Simulation summary

Experiment gives undoped AgInO2 (R-3m) an optical gap of 1.9 eV (optical onset). r²SCAN+D3(BJ)-ATM gives Bi replacing Ag in delafossite silver indium oxide [#166] (1 in 7) a calculated widest DOS gap near the Fermi level E$_{F}$ of 0.744 eV and a calculated E$_{LUMO}$ − E$_{HOMO}$ of 0.000 eV.